davidlloydite (Zn3(AsO4)2·4H2O); r²SCAN+rVV10; calculated band gap: 3.78 eV
HgAl2S4 (Fd-3m); DFT-r2SCAN; density: 4.63 g/cm³; energy above competing phases: 19 meV/atom; cohesive energy: 3.75 eV/atom; vs experimental value: density 4.68 g/cm³ (spinel, metastable high-pressure phase, X-ray density)
orthorhombic Na8As2Te (Immm, #71); DFT-HSE06; calculated least direct gap: 0.97 eV
monoclinic CsNaPbO3 (C2/c, #15); DFT-HSE06; calculated band gap: 2.49 eV
cubic La3GeI3 (I4_132, #214); r²SCAN+rVV10; density: 5.71 g/cm³; energy above competing phases: -37 meV/atom; cohesive energy: 4.51 eV/atom; states at Fermi level: 0.41 per eV per atom
V4AlSn (Cmmm); DFT-r2SCAN; magnetic moment: 0.00 μB per atom
monoclinic ZrFe5Si3(10-2) surface (P2_1/m, #11); DFT-r2SCAN; surface energy: 2.17 J/m²
monoclinic BaCrF7 (P2_1/c, #14); r²SCAN+U; bulk modulus: 35 GPa
tetragonal Cu4TiS4 (I-42m, #121); DFT-r2SCAN; magnetic moment: 0.00 μB per atom
monoclinic Ca4Ni3C5(001) surface (C2/m, #12), spin polarisation off; DFT-r2SCAN; surface energy: 0.94 J/m²
Sc2SnSe (R-3m); DFT-r2SCAN; formation energy: -1.22 eV per atom
tetragonal ZnBeO2 (I-42d, #122); DFT-r2SCAN; formation energy: -2.26 eV per atom
tetragonal Ta4NiGa(201) surface (P4/mcc, #124), spin polarisation off; DFT-r2SCAN; surface energy: 2.88 J/m²
tetragonal Ti2Zn2In (P4/m, #83); DFT-r2SCAN; volume: 16.7 Å³ per atom
orthorhombic ordered In0.5Al0.5N(120) surface (Pna2_1, #33); DFT-r2SCAN; surface energy: 1.87 J/m²
rhombohedral NaScSe2 (R-3m, #166); the RPA on a second structure type (on r²SCAN's orbitals); relative energy of the chalcopyrite form by the RPA: 261 meV per atom; absolute RPA energy difference from the chalcopyrite form: 261 meV per atom
rhombohedral HgCdTeS (R3m, #160); r²SCAN+rVV10; shear modulus: 13 GPa; Young's modulus: 37 GPa
tetragonal NaAgAl2Se4 (I-4, #82); derived from G0W0@HSE06; widening of HSE06's gap by G0W0: 0.72 eV
tetragonal ordered Zr0.5Ti1.5As (I4mm, #107); DFT-r2SCAN; density: 6.31 g/cm³; energy above competing phases: 20 meV/atom; cohesive energy: 5.25 eV/atom; states at Fermi level: 0.51 per eV per atom
tetragonal Zn3P2S8 (P-4n2, #118); DFT-HSE06; volume: 21.9 Å³ per atom; vs experimental value: volume 21.31 Å³/atom (diffraction)
orthorhombic sodium calcium orthophosphate (Cmcm, #63); DFT-r2SCAN; magnetic moment: 0.00 μB per atom
tetragonal RuTaO4 (I4_1md, #109); DFT-r2SCAN; bulk modulus: 253 GPa
Sb8Se3S9 (P-1); HSE06, with r²SCAN's spin-orbit correction; calculated band gap in the cell: 1.63 eV
NaAsTe2 (C2); diffusion Monte Carlo on cohesion (with LDA's fixed nodes); cohesive energy by diffusion Monte Carlo: 2.59 eV per atom
trigonal Mg2Au3Ga(10-13) surface (P-3m1, #164); DFT-r2SCAN; work function: 4.20 eV
rock-salt calcia; r²SCAN+rVV10; volume: 13.7 Å³ per atom; vs experimental value: volume 13.95 Å³/atom (298 K, diffraction)
tetragonal LiCdPS4 (I-4, #82); DFT-r2SCAN; density: 2.80 g/cm³; energy above competing phases: -3 meV/atom; cohesive energy: 3.30 eV/atom
rhombohedral LiSr3RuO6 (R-3c, #167), transition: Néel; HSE06 fit to orders, Monte Carlo; Néel temperature by the fit to orders in HSE06: 42 K
orthorhombic BaYAgTe3 (Cmcm, #63); HSE06+D3; volume: 30.2 Å³ per atom; vs experimental value: volume 31.42 Å³/atom (diffraction)
hexagonal Y3AlN2(10-11) surface (P6_3/mmc, #194); DFT-r2SCAN; surface energy: 1.24 J/m²
Ti15VO24 (P1); DFT-HSE06; calculated band gap: 0.97 eV
CsCu2I3 (Cmcm); G0W0@HSE06; least direct gap by G0W0 from HSE06: 3.57 eV; excess of the least direct gap over the band gap by G0W0 from HSE06: 0.00 eV